Calculated properties

## hexagonal ZnTe (space group P6422), (0001) biaxial strain, ε = +1.5%
DFT-LDA results
lowest Γ-point phonon frequency excluding acoustic modes (imaginary reported as negative): 41.65 cm-1

## hexagonal VMoS4 (space group P-6m2)
BLYP results
DOS near EF (about ±0.2 eV): 0.318 states/eV per atom
spin polarisation near the Fermi level: -37.75 %
largest atomic spin magnetic moment: 0.712 Bohr magnetons

## orthorhombic InGa2AlSb4 (space group Pmm2), (001) biaxial strain, ε = -1.6%
DFT-LDA results
calculated band gap: 0.3 eV

## NbO2 (space group Pa-3)
DFT-LDA results
theoretical density: 6.657 g/cm^3
⟨dNN⟩: 2.042 angstrom
unit-cell edge length a: 4.995 angstrom
⟨d⟩ from the Nb site to its 6 NNs: 2.042 angstrom
experiment: NbO2 (tetragonal, I41/a): density = 5.9 g/cm³ (theoretical density)

## MgGeZn4O6 (space group P3m1)
DFT (PBE) results
formation energy from the elements: -1.5 eV/atom

## FeCo2Ni (space group P4/mmm)
DFT (PBEsol) results
magnetization M: 1.6 μB per atom

## tetragonal K3Cd2Cl7 (space group I4/mmm), (100) biaxial strain, ε = -0.75%
MACE-MPA-0 (machine-learned potential) results
average volume per atom: 30 Å^3/atom

## cubic V4AlTe8 (space group F-43m), fixed Nb4AlTe8 cell
optB88-vdW results
magnetization M: 0.5 μB per atom

## Ba3MgNb2O9 (space group P-3m1), -1.2% uniaxial strain along [0001]
SevenNet-l3i5 (machine-learned potential) results
strain-induced change in total energy: 1.342 meV atom⁻¹
uniaxial stress (+ tensile, − compressive): -2.521 GPa

## Ba2VNbO6 (space group P4/mmm)
MACE-MPA-0 (machine-learned potential) results
elastic constant C44: 81.77 GPa

## WC-type TaAs, (0001) biaxial strain, ε = -3%
PET-MAD-S 1.6 (machine-learned potential) results
remark: without LO-TO splitting
top zone-centre optical mode: 264 cm-1
experiment: unstrained TaAs (non-centrosymmetric body-centred tetragonal, I41md): highest zone-centre phonon = 260.9 cm⁻¹ (single crystal, 300 K, polarized Raman scattering)

## GeSiC2 (space group R3m)
DFT (r2SCAN) results
remark: doubtful: it includes the strain energy of another functional's geometry
formation energy from the elements: 0.0 eV/atom

## monoclinic YScTa2O8 (space group C2)
MACE-MPA-0 (machine-learned potential) results
remark: without LO-TO splitting
top zone-centre optical mode: 784 cm-1

## monoclinic Sc2AlGaO6 (space group Cm), +2.4% biaxial strain in (010), no Poisson relaxation
PET-OMat-S (machine-learned potential) results
strain-induced change in total energy: 15.15 meV atom⁻¹
average in-plane stress (σxx + σyy)/2 (tensile > 0): 8.483 GPa

## monoclinic Ga2AlN3 (space group Cm), (001) biaxial strain, ε = -0.75%
DFT (PBEsol) results
hole conductivity effective mass (directional harmonic mean): 0.572 m_0
strain-induced change in total energy: 1.489 meV atom⁻¹
average in-plane stress (σxx + σyy)/2 (tensile > 0): -2.771 GPa

## trigonal Nb2Ti3W3N8 (space group P3m1), +3% biaxial strain in (0001), no Poisson relaxation
DFT (r2SCAN) results
⟨dNN⟩: 2.195 angstrom
minimum first-shell distance around W: 2.164 angstrom
maximum first-shell W–neighbour separation r_max: 2.221 angstrom

## orthorhombic Mn3PbSO8 (space group Fdd2)
DFT (r2SCAN) results
magnetization M: 0.0 μB per atom

## rhombohedral LiScF4 (space group R-3m), at 3 gigapascals
DFT (PBE) results
volume strain εV: -4.406 %

## Sn2Si4C3Ge3 (space group P3m1)
r²SCAN+rVV10 results
DOS near EF (about ±0.4 eV): 0.162 states/eV per atom

## orthorhombic SnSiO4 (space group Cmmm), -1.5% biaxial strain in (001), no Poisson relaxation
PET-MAD-S 1.6 (machine-learned potential) results
strain-induced change in total energy: 8.073 meV atom⁻¹
average in-plane stress (σxx + σyy)/2 (tensile > 0): -9.097 GPa

## 15R-SiC (space group R3m)
HSEsol results
calculated band gap: 2.8 eV
experiment: band gap = 3.05 eV (15R, indirect, exciton gap)

## trigonal VMoS2Se2 (space group P3m1), (0001) biaxial strain, ε = +1.5%
optB88-vdW results
spin polarisation near the Fermi level: -47.15 %
largest atomic spin magnetic moment: 0.732 Bohr magnetons

## GeSi5C6 (space group P3m1), -4.5% biaxial strain in the (0001) plane
DFT (PBE) results
average volume per atom: 10 Å^3/atom

## hexagonal In2GaAlO6 (space group P-6m2)
DFT-LDA results
electron effective mass: 0.22 m_0

## monoclinic Fe2GaN (space group P21), (010) biaxial strain, ε = +1%
DFT (PBEsol) results
magnetization M: 0.5 μB per atom

## CuZn2GaS4 (space group I-42m), +1.5% uniaxial strain along [001], other dimensions held
DFT-LDA results
calculated smallest direct gap: 1.172 eV

## Li2TaSbO6 (space group R3), -0.5% biaxial strain in the (0001) plane
DFT (r2SCAN) results
calculated smallest direct gap: 4.223 eV

## hexagonal MoP (space group P-6m2), (0001) biaxial strain, ε = -1.5%
CHGNet 0.3.0 (machine-learned potential) results
strain-induced change in total energy: 3.185 meV atom⁻¹
average in-plane stress (σxx + σyy)/2 (tensile > 0): -2.356 GPa

## monoclinic Ho18Co5Sn4 (space group Pm)
DFT (PBE) results
average volume per atom: 25 Å^3/atom

## rhombohedral Bi, +4.5% shear deformation between [1-100] and [0001]
DFT (r2SCAN) results
calculated band gap: 0.0 eV
experiment: unstrained Bi (R-3m): smallest direct gap = 0.01 eV (semimetal, gap at L point, approximate)

## rutile HfO2
HSE06@PBE results
calculated band gap: 5.8 eV
experiment: HfO2 (monoclinic, P21/c): band gap = 5.8 eV

## AlBNSb (space group P3m1)
DFT-LDA results
remark: doubtful
mean Fermi velocity ⟨vF⟩: 9.235 10⁵ m/s